Simulation summary

When zircon LuVO4 (uniaxial strain ∥ [110]: -0.5%) is calculated with DD-PBE0, the calculated minimum direct band gap is 4.929 eV. Experiment gives unstrained LuVO4 (I41/amd) a band gap of 3.87 eV (luminescence excitation spectra).
We ran r2SCAN50 on PtZr3S6Se2 [R-3m] (uniaxial strain ∥ [0001]: -0.8%) and found that its calculated minimum direct band gap is 3.404 eV.
When Rb3TaS4 [I-43m] is calculated with SCAN, the calculated minimum direct band gap is 2.977 eV.
We ran N12 on MgPb3SnSe5 [R3m] (remark: doubtful: the gap is so narrow that the bands may be crossed or inverted) and found that its calculated minimum direct band gap is 0.212 eV.
We ran B1WC on Ca2NbN3 [C2/c] (-2% biaxial strain parallel to (010)) and found that its calculated minimum direct band gap is 3.476 eV.
When MgZnPbTiO6 [R3] is calculated with PBEsol+SOC, the calculated minimum direct band gap is 1.902 eV.
When C4H8N10O8 [P-1] (-0.8% biaxial strain parallel to (010)) is calculated with HSE06+D3(BJ), the calculated minimum direct band gap is 3.771 eV.
When CSe2 [Pnma] (4 GPa) is calculated with B1WC, the calculated minimum direct band gap is 2.299 eV.
When RaAgSF [P4/nmm] (+1.5% uniaxial strain along [001]) is calculated with HSEsol, the calculated minimum direct band gap is 2.120 eV.
We ran evGW0@r2SCAN on InAlAs2 [P3m1] (-1% biaxial strain parallel to (11-20)) and found that its calculated minimum direct band gap is 1.638 eV.
When Na2LiCu3C6 [R32] is calculated with DFT-HSE06, the calculated minimum direct band gap is 3.035 eV and the median energy of optical excitations is 6.565 eV.
When InGa3PAs2Sb [P1] is calculated with DFT-HSE06, the calculated minimum direct band gap is 0.911 eV and the directional harmonic mean hole mass ⟨1/mh*⟩⁻¹ is 0.133 m0.
We ran r2SCANh on Pb5S2SeTe2 [I4mm] (+1% biaxial strain parallel to (110)) and found that its calculated minimum direct band gap is 1.345 eV.
When Rb2LiPF6 [Fm-3m] is calculated with DD-RSH-CAM, the calculated minimum direct band gap is 8.260 eV.
We ran vdW-DF2 on InAl7As7Sb [Cm] and found that its calculated minimum direct band gap is 1.325 eV.
When CdSbS2Cl [C2/m] is calculated with HSE12, the calculated minimum direct band gap is 2.619 eV, the directional harmonic mean hole mass ⟨1/mh*⟩⁻¹ is 1.330 m0, the modulus of rigidity (Hill average) is 17.33 GPa, the VRH-averaged elastic modulus E is 42.78 GPa, the Poisson's ratio νH in the Hill approximation is 0.234 and the polycrystalline P-wave velocity is 3.329 km s⁻¹.
When SrBaHf2O6 [P4/mmm] is calculated with HSE06@PBE, the calculated minimum direct band gap is 5.716 eV.
When Hf2ZrTiO8 [C2/m] ((001) plane strained biaxially by +1.5%, remaining dimensions unchanged) is calculated with DFT-HSE06, the calculated minimum direct band gap is 4.051 eV, the directional harmonic mean hole mass ⟨1/mh*⟩⁻¹ is 2.083 m0, the strain-induced change in total energy is 8.401 meV atom⁻¹ and the average of the two in-plane principal stresses (tension taken as positive) is 7.828 GPa.
When Ba2HfSe4 [P21/m] (+3.38% shear strain between [100] and [010]) is calculated with OFR2, the calculated minimum direct band gap is 2.298 eV.
When InGaMgO4 [R3m] is calculated with DFT-HSE06, the calculated minimum direct band gap is 3.873 eV.
When In3Al4AsP6 [R3m] is calculated with DFT-HSE06, the calculated minimum direct band gap is 1.671 eV.
When Na2Ba2UO2S4 [P-1] (+1.5% biaxial strain parallel to (001)) is calculated with DFT-HSE06, the calculated minimum direct band gap is 2.686 eV.
When K4Na2SbBi [P-6m2] (-3.6% uniaxial strain along [1-100]) is calculated with GW (G₀W₀@HSE06), the calculated minimum direct band gap is 0.847 eV.
We ran HSEsol on C10H6Se2 [P-1] (+2% biaxial strain parallel to (001)) and found that its calculated minimum direct band gap is 3.220 eV.